Computed values

Task: estimate the PET-OMAD-S (machine-learned potential) result for Ge<sub>2</sub>LiNa (C2) (remark: without LO-TO splitting).
Answer: highest phonon wavenumber at q = 0 (without LO–TO splitting) 410 1/cm

Task: estimate the SevenNet-0 (machine-learned potential) result for Hg<sub>2</sub>SeTe (P3m1).
Answer: volume per atom 34.0 Å³ per atom

Q: What does r2SCAN+rVV10 give for Cl<sub>6</sub>FeTi (R3)?
A: The largest atomic spin magnetic moment is 3.746 Bohr magnetons.

Q: What does revTPSS give for Ge4Sn (I-4m2) (remark: doubtful)?
A: The average DOS within approximately ±0.2 eV of the Fermi level is 0.046 states/eV per atom.

Q: What does GGA-PBEsol give for Suzuki phase F<sub>8</sub>Li<sub>6</sub>Mg (under biaxial strain of +2% in the (110) plane)?
A: The strain energy per atom is 2.772 meV per atom and the ⟨σ<sub>∥</sub>⟩ (tension positive) is 2.421 GPa.

Task: estimate the GGA-PBEsol result for CGe<sub>2</sub>Pb (R3m) (under biaxial strain of +0.8% in the (11-20) plane).
Answer: volume per atom 20.9 Å³ per atom

Task: estimate the SevenNet-l3i5 (machine-learned potential) result for AgAl<sub>2</sub>Cu<sub>5</sub> (Amm2).
Answer: min. optical phonon freq. at Γ (imag. as negative) 67.60 1/cm

Q: What does r²SCAN give for MnCoO3 (R-3)?
A: The largest atomic spin magnetic moment is 2.982 Bohr magnetons.

Q: What does MACE-MPA-0 (machine-learned potential) give for Hf<sub>3</sub>MoN<sub>2</sub> (Amm2)?
A: The min. optical phonon freq. at Γ (imag. as negative) is 40.56 1/cm.

Task: estimate the PBE+D4 result for BGaNP (P-6m2) (under biaxial strain of +1.2% in the (0001) plane).
Answer: strain energy per atom 7.564 meV per atom and ⟨σ<sub>∥</sub>⟩ (tension positive) 6.667 GPa

Task: estimate the r²SCAN result for Nb3Mo3Al2 (Pmm2).
Answer: average DOS within approximately ±0.2 eV of the Fermi level 0.874 states/eV per atom

Q: What does GGA-PBEsol give for O<sub>6</sub>OsTc (P4/mmm) (under uniaxial strain of +1.5% in the [001] direction)?
A: The volume per atom is 13.1 Å³ per atom.

Q: What does LDA give for a two-dimensional crystal of InS (indium(II) sulfide) (+1.6% in-plane uniaxial strain perpendicular to the shortest lattice vector)?
A: The ionization potential (IP) is 6.54 eV.

Task: estimate the r²SCAN result for AlB<sub>5</sub>N<sub>6</sub> (Cm).
Answer: computed minimum direct band gap 6.162 eV

Q: What does GGA-PBE give for La2AuZn (P4/mmm)?
A: The average DOS within approximately ±0.2 eV of the Fermi level is 0.941 states/eV per atom and the average electron speed at the Fermi level is 3.344 10⁵ m/s.

Task: estimate the r2SCAN+rVV10 result for MnB<sub>2</sub> (manganese diboride) (P6/mmm) (under biaxial strain of +3% in the (0001) plane).
Answer: magnetization M 0.00 Bohr magnetons per atom
Experiment gives unstrained MnB2 (AlB2 type, P6/mmm) a saturation moment per atom of 0.0633 μB.

Task: estimate the PET-OMAD-S (machine-learned potential) result for HfSiC2 (P3m1).
Answer: formation energy per atom -0.08 eV per atom

Task: estimate the rigid-ion Morse (force field) result for Cu<sub>6</sub>MgO<sub>4</sub> (P6<sub>3</sub>mc) (remark: doubtful: it relaxed to a cell whose proportions differ from the given one's by over 8%).
Answer: volume per atom 8.3 Å³ per atom

Task: estimate the RPBE result for GeSnSi2O8 (P3) (remark: doubtful: it includes the strain energy of another functional's geometry).
Answer: formation energy per atom -1.92 eV per atom

Task: estimate the GGA-PBE result for Ge2SiN4 (P21/m) (+1% uniaxial strain along [001]).
Answer: electron effective mass 0.32 m₀

Task: estimate the GGA-PBEsol result for AlGa<sub>5</sub>P<sub>6</sub> (Pm) (+3% (001) biaxial strain, out-of-plane dimension fixed).
Answer: electron effective mass 0.19 m₀

Q: What does AM05 give for H<sub>3</sub>MgTi (Cmcm) (at the lattice parameters of MgZrH<sub>3</sub>)?
A: The average DOS within approximately ±0.2 eV of the Fermi level is 0.376 states/eV per atom.

Q: What does GGA-PBEsol give for AuO<sub>2</sub>Pb (P6<sub>3</sub>/mmc) (under uniaxial strain of +0.8% in the [0001] direction)?
A: The average DOS within approximately ±0.2 eV of the Fermi level is 0.365 states/eV per atom, the strain energy per atom is 0.439 meV per atom and the uniaxial stress (tension positive) is 0.973 GPa.

Q: What does PET-OMat-S (machine-learned potential) give for GdGa (Cmcm) (+1% biaxial strain in the (001) plane)?
A: The volume per atom is 25.0 Å³ per atom.

Task: estimate the SevenNet-l3i5 (machine-learned potential) result for HfTiO<sub>4</sub> (hafnium titanate) (Cmmm).
Answer: formation energy per atom -3.25 eV per atom
As measured, HfTiO4 (orthorhombic alpha-PbO2 type, disordered, Pbcn) has a formation enthalpy of -2034 kJ/mol (powder, 298 K, oxide-melt solution calorimetry with tabulated oxide enthalpies).

Q: What does r²SCAN give for FeO<sub>3</sub>Sb (R3m) (under uniaxial strain of +0.75% in the [0001] direction)?
A: The average strain perpendicular to the loading direction is -0.092 %.

Q: What does GGA-PBEsol give for CHfW (Pnma)?
A: The formation energy per atom is -0.44 eV per atom.

Task: estimate the PBE+D3(BJ) result for half-Heusler InLiSn (F-43m).
Answer: volume per atom 25.0 Å³ per atom
As measured, InLiSn (F-43m) has a volume of 24.80 Å³/atom (diffraction).

Q: What does PBE0 give for CeLaO<sub>3</sub> (P3m1)?
A: The computed E<sub>g</sub> is 3.29 eV.

Q: What does GGA-PBE give for CGe<sub>3</sub> (P3m1) (P = 8 GPa)?
A: The average DOS within approximately ±0.2 eV of the Fermi level is 0.145 states/eV per atom.

Task: estimate the LDA result for hexagonal close-packed vanadium metal.
Answer: average nearest-neighbor distance ⟨d<sub>NN</sub>⟩ 2.543 Å, cell length a 2.543 Å, c 4.616 Å and mean V-site bond distance (CN = 12) 2.639 Å

Q: What does MACE-MPA-0 (machine-learned potential) give for CaO<sub>6</sub>Pb<sub>2</sub>Sr (P4/mmm)?
A: The volume per atom is 15.5 Å³ per atom.